DFT results

Zr4Nb2C3N3 (P-3m1) (+1.2% uniaxial strain along [11-20]) was studied in PBE, where its calculated energy band gap equals 0.00 eV. indium(III) phosphide (InP) was studied in PBEsol, where its calculated energy band gap equals 0.57 eV. Experiment gives it a band gap of 1.35 eV (sphalerite, at Γ). Within PBE0, Sc3InN4 (P4/mmm) (+2% uniaxial strain along [100]) is found to have a calculated energy band gap of 1.98 eV. Mo4SSe7 (Cm) (+0.8% biaxial strain in the (100) plane) was studied in PBE0@PBE, where its calculated energy band gap equals 1.80 eV. Within SCAN, W2S3Se (P3m1) is found to have a calculated energy band gap of 1.07 eV. Within GLLB-SC, Si2CGe (I-42d) is found to have a calculated energy band gap of 1.04 eV. rutile stannic oxide (P4_2/mnm) was studied in HSE06@PBE, where its calculated energy band gap equals 2.73 eV. When it is measured, the optical gap is 3.63 eV (powder, diffuse reflectance). TaSiC2 (R3m) was studied in revTPSS, where its calculated energy band gap equals 0.00 eV. LiAgCl2 (P4/mmm) was studied in GW (G0W0 from PBE), where its calculated energy band gap equals 2.84 eV. Within PBE, Cs2MnSnTe4 (Fddd) is found to have a calculated energy band gap of 0.58 eV. Within HSE06, Cu3TaAs2I2 (Imm2) is found to have a calculated energy band gap of 0.00 eV. Ti4MoC2N3 (R3m) was studied in PBEsol, where its calculated energy band gap equals 0.00 eV.